Simulation summary

optB88-vdW gives cubic RhRu in Pm3̄m, cubic a magnetic moment per atom of 0.42 Bohr magnetons per atom.
B1WC predicts that orthorhombic ordered Ga₀.₇₅Al₀.₂₅P₀.₇₅Sb₀.₂₅ in Amm2, orthorhombic has a theoretical energy gap of 1.19 eV.
DFT-PBEsol gives Ga5P3Sb2 in I-4m2 a m_e* of 0.06 m₀.
DFT-r2SCAN gives monoclinic LuSe₂ in C2/m, monoclinic a density of 7.314 g/cm^3, an average nearest-neighbour interatomic distance of 2.647 Å, a lattice parameter a of 9.311 Å, a cell length b of 4.319 Å, a c-axis lattice parameter of 7.549 Å and a β (conventional cell) of 95.25 deg.
DFT-PBEsol gives TaNbNi2 in P4/mmm a density of 11.76 g/cm^3, an average nearest-neighbour interatomic distance of 2.675 Å, a lattice parameter a of 2.721 Å, a c-axis lattice parameter of 7.463 Å and a mean Ni-site bond distance (CN = 13) of 2.771 Å.
PBEsol+U gives tetragonal ordered Mg₀.₅Cd₀.₂₅Zn₀.₂₅Se in P4̄2m, tetragonal (in the unit cell of Mg₂CdZnS₄) a mean electronic dielectric constant ε_∞ of 5.883, a direction-averaged n(0) of 2.425 and a n_e − n_o of -0.027.
HSE06+D3(BJ) gives trigonal YGeTe₃ in P3̄1m, trigonal a ΔH_f of -0.88 eV/atom.
DFT-PBEsol gives orthorhombic MgAu₃B in Amm2, orthorhombic a DOS within ~0.2 eV of E_F of 0.341 states/eV per atom, a free-carrier plasma energy averaged over all directions of 6.168 eV and a directionally averaged resistivity–mean free path product of 11.65 10⁻¹⁶ Ω m².
DFT-PBEsol gives antiperovskite La₃AlN a compression modulus of 72 GPa.
MACE-MPA-0 (machine-learned potential) gives tetragonal Mg₃Au₂In in P4/mmm, tetragonal (remark: without LO-TO splitting) a highest phonon wavenumber at q = 0 (without LO–TO splitting) of 244 cm^-1.
rev-vdW-DF2 gives Pd5Ge2Si3 in P4/mmm an atomic volume of 15.1 Å³/atom.
DFT (LDA) predicts that Al2NP in P-4m2 (-2.4% uniaxial strain along [100]) has a total energy per atom referenced to zero strain of 3.293 meV/atom, a uniaxial stress (tension positive) of -2.956 GPa, a free-carrier plasma energy averaged over all directions of 2.207 eV and a directionally averaged resistivity–mean free path product of 50.42 10⁻¹⁶ Ω m².
DFT-PBEsol gives tetragonal AgGa₄AlS₈ in P4̄2m, tetragonal an ε_s of 9.6.
PET-OMat-S (machine-learned potential) predicts that rhombohedral K₂MgGeCl₆ in R3̄, rhombohedral (remark: without LO-TO splitting) has a highest phonon wavenumber at q = 0 (without LO–TO splitting) of 259 cm^-1.
optPBE-vdW predicts that tetragonal Ag₂CdSiS₄ in I4̄2m, tetragonal has a theoretical minimum vertical band gap of 1.028 eV. When Ag2CdSiS4 (Pmn21) is measured, the band gap is 2.56 eV (powder, diffuse reflectance).
DFT-r2SCAN gives rhombohedral ordered SnS₀.₂Se₀.₆Te₀.₂ in R3m, rhombohedral (in the unit cell of Ge₅SSe₃Te) a DOS within ~0.2 eV of E_F of 0.155 states/eV per atom.